{"compound": "Al3MoW2N6", "space_group": "P3m1", "system": "Ru_Mo defect, site fraction 1/4", "method": "DFT (r2SCAN)", "substitution energy [eV]": 0.63}
{"compound": "InCo2U2", "space_group": "P4/mbm", "system": "Zn_In defect, 25% Zn doping", "method": "SG4", "density of states within about 0.4 eV of the Fermi level [states/eV per atom]": 1.805}
{"compound": "CaNi3Si2", "space_group": "P6/mmm", "system": "neutral N interstitial, 36-atom cell, from the pure elements", "method": "DFT (LDA)", "remark": "doubtful: it includes the strain energy of another functional's geometry", "formation energy [eV]": -0.91}
{"compound": "Mo3W4Nb2", "space_group": "P-3m1", "system": "(0001)-oriented surface, 8.2-Å-thick slab", "method": "DFT (LDA)", "calculated band gap [eV]": 0.00}
{"compound": "Co2Ir2Ru", "space_group": "R-3m", "system": "(0001)-oriented surface, 10.5-Å-thick slab", "method": "DFT (r2SCAN)", "mean distance to the nearest neighbour [Å]": 2.572, "distance between the film's outermost nuclei [Å]": 8.333, "shortest distance between two atoms [Å]": 2.561}
{"compound": "ordered Ge2.5Si1.5C3", "space_group": "P1", "system": "Si_C^{×} defect (site 4 of 6), 28-atom supercell, referenced to the pure elements", "method": "DFT-PBEsol", "formation energy [eV]": 1.36}
{"compound": "Al3NiTi2", "space_group": "P63/mmc", "system": "(10-10)-oriented surface, 8.8-Å-thick slab", "method": "DFT-PBEsol", "density of states within about 0.2 eV of the Fermi level [states/eV per atom]": 1.046, "spin polarisation near the Fermi level [%]": -2.91, "largest spin moment on one atom [μB]": 0.482}
{"compound": "AgPd2IrO6", "space_group": "R3", "method": "hybrid DFT (HSE06)", "remark": "doubtful", "calculated band gap [eV]": 0.24}
{"compound": "OsRb2O2F4", "space_group": "C2/m", "method": "rSCAN", "electron effective mass [m_e]": 4.88}
{"compound": "Sn3Se4", "space_group": "C2/m", "system": "(001)-oriented surface, 12.4-Å-thick slab", "method": "vdW-DF2", "remark": "doubtful: it includes the strain energy of another functional's geometry", "surface energy [J/m2]": 0.39}
{"compound": "VTiO4", "space_group": "Pmma", "system": "(110)-oriented surface, 6.6-Å-thick slab", "method": "WC", "magnetic moment [μB/atom]": 0.16}
{"compound": "Zn6Ir3Mg2", "space_group": "C2/m", "system": "(001)-oriented surface, 9.5-Å-thick slab", "method": "DFT-PBEsol", "density of states within about 0.2 eV of the Fermi level [states/eV per atom]": 0.381}
{"compound": "In3AlSbAs3", "space_group": "Amm2", "method": "MS-PBEl", "volume [Å³/atom]": 29.1}
{"compound": "D019 AlTi3", "system": "Hg_Al defect, site fraction 1/12", "method": "DFT (r2SCAN)", "lattice constant a [Å]": 5.759, "lattice constant c [Å]": 4.641, "mean distance from the doped site to its 12 nearest neighbours [Å]": 2.903, "change in volume per atom [%]": 0.547}
{"compound": "Sn2Pd4La", "space_group": "P42/mnm", "system": "(001)-oriented surface, 6.3-Å-thick slab", "method": "DFT (r2SCAN)", "mean distance to the nearest neighbour [Å]": 2.720, "distance between the film's outermost nuclei [Å]": 4.480, "shortest distance between two atoms [Å]": 2.600}
{"compound": "SnPb3SSe3", "space_group": "Amm2", "system": "Sn_S^{×} defect, 32-atom supercell, referenced to the pure elements", "method": "PET-MAD-S 1.6 (machine-learned potential)", "formation energy [eV]": 2.33}
{"compound": "CaMnRuSi2", "space_group": "I-4m2", "system": "Ga substituting for Si, 1 in 10", "method": "DFT (r2SCAN)", "density of states within about 0.4 eV of the Fermi level [states/eV per atom]": 0.485, "spin polarisation near the Fermi level [%]": -15.87, "net spin moment of the cell [μB]": 14.02, "largest spin moment on one atom [μB]": 3.303}
{"compound": "Ni8Ru", "space_group": "I4/mmm", "system": "(101)-oriented surface, 12.7-Å-thick slab", "method": "DFT-PBEsol", "surface energy [J/m2]": 2.75}
{"compound": "LaSi", "space_group": "P21/m", "measured": "LaSi (Pnma): volume = 25.16 Å³/atom (diffraction)", "method": "HSE03", "volume [Å³/atom]": 25.7}
{"compound": "ordered K0.4Li0.6I", "space_group": "C2/m", "system": "Na_Li defect (4-fold site), site fraction 1/9", "method": "hybrid DFT (HSE06)", "calculated widest gap near the Fermi level [eV]": 4.842, "calculated gap between filled and empty levels [eV]": 4.842}
{"compound": "Sc2LuYO6", "space_group": "R3", "system": "V_O^{×} defect (site 2 of 2), 40-atom supercell, referenced to the pure elements", "method": "DFT-PBEsol", "formation energy [eV]": 6.68}
{"compound": "AlRh2Nb", "space_group": "P4/mmm", "system": "(110)-oriented surface, 4.1-Å-thick slab", "method": "hybrid DFT (HSE06)", "work function [eV]": 4.44}
{"compound": "ZnRb3H5", "space_group": "I4/mcm", "method": "GW (G₀W₀@HSE06)", "calculated widest gap near the Fermi level [eV]": 5.929, "calculated gap between filled and empty levels [eV]": 5.929}
{"compound": "Co3Fe4", "space_group": "R-3m", "system": "(0001)-oriented surface, 17.0-Å-thick slab", "method": "hybrid DFT (HSE06)", "calculated band gap [eV]": 0.00}